Simulation summary

crystal; symmetry; system; theory; remark; calculated Eg (direct) [eV]; observed
BaSi6N8; Imm2; +0.5% biaxial strain in the (100) plane; HSE06@PBE; -; 4.975; -
TiSiN2O; P2_1; +4.5% biaxial strain in the (001) plane, other dimensions held; MS2; -; 2.472; -
sphalerite (zinc sulphide); -; +0.75% shear strain between [001] and [110]; GW (G₀W₀@PBE); -; 3.374; unstrained ZnS (sphalerite, F-43m): band gap 3.6 eV (at Γ)
Zn7GeO8; Cm; -; LDA; -; 1.030; -
InBiPI; -; sheet; HSE06; doubtful: the gap is so narrow that the bands may be crossed or inverted; 0.056; -
SnZrS4; P2/m; -2% uniaxial strain along [001]; HSE06; -; 1.420; -
ordered W0.5Mo0.5Te2; -; 2D slab; LDA; -; 1.180; -
Sc2GeSb2Se7; P-3m1; +0.75% biaxial strain in the (0001) plane; rev-vdW-DF2; -; 0.455; -
anatase titanium dioxide; -; -; PBEsol0; -; 4.661; smallest direct gap 3.98 eV (anatase, experiment quoted from earlier work)
ordered MgGa0.5Al1.5O4; Cm; +0.75% uniaxial strain along [010]; PBE0@PBE; -; 5.825; -
ordered In0.5Al0.25Ga0.25As; P3m1; -; HSE06; -; 0.823; -
barium triselenide; P-42_1m; +2.25% biaxial strain in the (001) plane; HSE06@PBE; -; 1.880; unstrained BaSe3 (P-421m): smallest direct gap 1.7 eV (powder, optical absorption edge)
ordered GaP0.5As0.5; Pm; -1.2% biaxial strain in the (010) plane; PBE; -; 0.782; GaP0.5As0.5 (alloy, F-43m): smallest direct gap 2.04 eV (polycrystal, 1e+17 carriers per cm³, 300 K, electroreflectance)
TiSnPb2O6; P4mm; -4.5% biaxial strain in the (001) plane, other dimensions held; HSEsol; -; 3.389; -
t-zirconium dioxide; -; -; HSE06@PBE; -; 6.172; ZrO2 (tetragonal, P42/nmc): smallest direct gap 5.87 eV (film, nanostructure, 5 nm layers in Al2O3 nanolaminate, Al2O3 absorption subtracted, optical transmission and reflection)
aluminium chloride; C2/m; -; HSE06@PBE; -; 6.682; -
Ca2ZrSnO6; P4/mmm; at 5 GPa; PBE; -; 3.289; -
ordered KTa0.5Nb0.5O3; R3m; -; PBE; -; 1.951; -
ZnSnO2; P4mm; -; LDA (VWN); -; 1.789; -
CdZnSe2; P-4m2; on the lattice of CdZnS2; TASK; -; 2.542; unstrained CdZnSe2 (alloy, F-43m): band gap 2.1 eV (experimental value quoted from Adachi's 2009 compilation)
Ba2SrCaTi4O12; I4/mmm; +2% biaxial strain in the (110) plane; PBE0; -; 4.070; -
ordered Hf0.5Ti0.5SiN2O; P1; -; PBE; -; 2.473; -
NbPb2ScO6; Amm2; -2% biaxial strain in the (100) plane; HSEsol; -; 3.811; unstrained NbPb2ScO6 (alloy, Pm-3m): band gap 3.2 eV (optical absorption edge)
PbSc2ZrO6; R32; -; HSEsol; -; 3.447; -
AgLiS; F-43m; -; PBE; -; 0.560; -
NaBr2Cl; P4/mmm; -; HSE06@PBE; -; 2.437; -
Sc3GaN4; P4/mmm; +3.6% shear strain between [100] and [001]; PBE0; -; 1.883; -
InScAl2O6; P21/c; +1% biaxial strain in the (001) plane; HSE06; -; 3.327; -
TiPb2SiO6; P4/mmm; -; PBE; -; 1.464; -
ordered Mg0.5Cd0.5GeP2; I-4; +2.4% biaxial strain in the (001) plane, other dimensions held; HSE06@PBE; -; 1.769; -
BiSbO4; Cmmm; +2.4% uniaxial strain along [010], other dimensions held; PBEsol; -; 1.851; -
MoSeTe; P-3m1; -; HSE06@PBE; -; 1.761; -